| Crystal | Space group | Method | Result | lab value |
|---|---|---|---|---|
| tetragonal KTl8SbTe6 | #87 | DFT-HSE06 | bulk modulus calculated with the HSE06 hybrid functional 12 GPa; shear modulus calculated with the HSE06 hybrid functional 9 GPa; Young's modulus calculated with HSE06 22 GPa | - |
| zinc-blende CdTe | F-43m | HSE06+D3 | bulk modulus calculated with the HSE06 hybrid functional 46 GPa; shear modulus calculated with the HSE06 hybrid functional 14 GPa; Young's modulus calculated with HSE06 39 GPa; mean sound velocity vm 1.73 km/s; minimum single-crystal shear modulus G_min 8.2 GPa | bulk modulus 42.4 GPa, shear modulus 14.2 GPa, Young's modulus 37 GPa (zincblende) |